DFT results

Experimentally, Al2CdS4 (I-4) has a highest zone-centre phonon of 446.9 cm⁻¹ (single crystal, Raman scattering at room temperature). When spinel Al2CdS4 is calculated with DFT (PBE) (remark: without LO-TO splitting), the ω_max(Γ) is 414 cm-1.

When h-BN in P63/mmc is calculated with TPSS, the effective mass of electrons is 0.52 m_e.